First-principles data

Task: estimate the DFT-PBEsol result for CdCuLa in P-62m.
Answer: K_0 68 GPa

Task: estimate the r2SCAN+U result for AlCoAc2O6 in Fm-3m.
Answer: K_0 205 GPa

Task: estimate the DFT (r2SCAN) result for Sm2CF2 in P-3m1.
Answer: K_0 120 GPa

Q: What does DFT (r2SCAN) give for B2 FeCo in Pm-3m?
A: The K_0 is 201 GPa.
In experiments on FeCo (Pm-3m), the bulk modulus is 188 GPa (300 K).

Task: estimate the r2SCAN+rVV10 result for PtLi2H4 in I4/mmm.
Answer: K_0 37 GPa

Q: What does DFT (r2SCAN) give for SnNa2O3 in C2/m?
A: The K_0 is 94 GPa.

Task: estimate the DFT (r2SCAN) result for NaAlSiO4 in I-4.
Answer: K_0 62 GPa
Experiment gives NaAlSiO4 (calcium ferrite type, Pnma) a bulk modulus of 220 GPa (K' = 4.1, compression to 40 GPa).

Q: What does r2SCAN+rVV10 give for Tl2TiO3 in Pnma?
A: The K_0 is 38 GPa.

Task: estimate the r2SCAN+rVV10 result for In4ScP5S20 in C2 (NM calculation).
Answer: K_0 27 GPa

Q: What does DFT (r2SCAN) give for Pd2CuZn in Fm-3m?
A: The K_0 is 170 GPa.

Task: estimate the r2SCAN+rVV10 result for NaPH2S4 in P2_1.
Answer: K_0 14 GPa

Task: estimate the DFT (r2SCAN) result for AlB2-type LuB2 in P6/mmm.
Answer: K_0 183 GPa

Q: What does DFT (r2SCAN) give for Cr2Fe3B4 in Immm?
A: The K_0 is 212 GPa.

Task: estimate the DFT (r2SCAN) result for LiNO2 in Imm2.
Answer: K_0 42 GPa

Task: estimate the DFT (r2SCAN) result for Li2HF in R-3m.
Answer: K_0 53 GPa

Q: What does DFT (r2SCAN) give for GaTlO3 in P6_3/mmc?
A: The K_0 is 177 GPa.